When aluminium nitride (Pa-3, #205) is calculated with DFT-LDA, the calculated E_g is 2.25 eV. Experimentally, AlN (wurtzite, P63mc) has a band gap of 6.02 eV (298 K). When Hf1 O9 Pb3 Ti1 Zr1 (P3m1, #156) (biaxially strained by +2% in the (0001) plane) is calculated with r2SCAN meta-GGA, the unit-cell edge length a is 5.883 Å, the lattice parameter c is 7.060 Å, the D_calc is 8.501 g/cm3, the ⟨d_NN⟩ is 2.088 Å, the min. Ti–1NN distance is 1.921 Å and the lattice strain perpendicular to the (0001) planes is -1.425 %. We ran BLYP on Nb4CN3 (Cm) (remark: doubtful: it includes the strain energy of another functional's geometry) and found that its formation energy is -0.99 eV per atom. We ran DFT-LDA on tungsten disulphide (P63/mmc, #194) (biaxially strained by +3.6% in the (0001) plane) and found that its directionally averaged hole effective mass (harmonic mean) is 0.535 mₑ. Measurements on WS2 (single layer, P63/mmc) find a hole mass of 0.4 m_e (monolayer, film, 110 K, ARPES). We ran GW (G₀W₀@PBE) on hexagonal lanthanum(III) oxide and found that its calculated E_g is 5.46 eV. In the lab, La2O3 (P-3m1) shows a band gap of 5.7 eV. We ran PW91 on Ge1 O4 Si1 (F-43m, #216) and found that its calculated direct band gap is 4.374 eV. We ran revPBE on Ga5AlN3Sb3 (Pm) and found that its calculated E_g is 0.00 eV. We ran Stillinger-Weber (force field) on Hg2 S1 Se1 (P3m1, #156) (uniaxially strained by -1% along [0001]) and found that its E_strain is 0.562 meV atom⁻¹ and its σ (uniaxial, tension positive) is -0.673 GPa. When an ultrathin sheet of S1 Se3 Sn2 is calculated with WC (remark: doubtful), the ionization energy is 6.06 eV. We ran DFT (PBE) on NiAs-type PtPb and found that its single-crystal elastic constant C33 is 200.3 GPa, its single-crystal elastic constant C44 is 30.62 GPa, its isotropic Poisson ratio (VRH) is 0.354, its polycrystalline longitudinal sound velocity is 2.994 km/s, its polycrystalline shear wave velocity is 1.423 km/s and its Θ_D (elastic) is 167.1 K. When Co1 Fe9 Pd1 Pt1 (Pm, #6) is calculated with DFT (PBEsol), the unit-cell edge length a is 5.005 Å, the unit cell dimension b is 4.025 Å, the lattice parameter c is 7.146 Å, the D_calc is 9.960 g/cm3, the ⟨d_NN⟩ is 2.457 Å and the β angle of the conventional unit cell is 92.08 °. We ran LAK on hafnium zirconate (R-3m, #166) (remark: doubtful: it includes the strain energy of another functional's geometry) and found that its formation energy is -3.80 eV per atom.